Computed values

LaO$_{8}$ScTa$_{2}$ (C222) | PBE0 | computed band gap: 4.73 eV
AlGaNP (Pmc2$_{1}$) | HSE06@PBE | computed band gap: 1.58 eV
orthorhombic CoMnSi (Pnma), (010)-oriented surface, 3.6 Å film | DFT-PBEsol | computed band gap: 0.00 eV
AsP$_{2}$Si$_{3}$, two-dimensional structure | DFT (LDA) | computed band gap: 1.47 eV
zinc-blende InP, (110)-oriented surface, 16.6 Å film | DFT-r2SCAN | computed band gap: 1.34 eV [experiment: bulk InP (F-43m): band gap = 1.35 eV (300 K)]
FeMnNiPdPt$_{4}$ (Amm2) | DFT-PBE | computed band gap: 0.00 eV
ordered Mg$_{0.2}$Cd$_{0.8}$S$_{0.8}$Te$_{0.2}$ (I$\bar{4}$m2), (100)-oriented surface, 6.4 Å film | DFT-PBE | computed band gap: 1.08 eV
frohbergite (FeTe$_{2}$) | DFT-r2SCAN | computed band gap: 0.39 eV [experiment: band gap = 0.35 eV (electrical transport)]
Sn4SeS7, sheet | DFT-HSE06 | computed band gap: 2.27 eV
PtSi, (100) film, about 11 Å thick, with Ge for the outermost Si | PW91 | computed band gap: 0.00 eV
Ta (Im-3m) | AM05 | computed band gap: 0.00 eV [experiment: band gap = 0 eV (a metal, no gap)]
YbMg2Sb2 (P-3m1), (0001) surface, 22.2 Å film | HSE03 (remark: 4f levels left out) | computed band gap: 1.40 eV